HSE06@PBE gives cubic GaAl3N4 in P-43m (-1.6% biaxial strain in the (001) plane) a computed lowest direct bandgap of 4.601 eV. Experimentally, Al0.75Ga0.25N (alloy, wurtzite, P63mc) has a band gap of 5.25 eV (film, 300 K, deep-UV photoluminescence).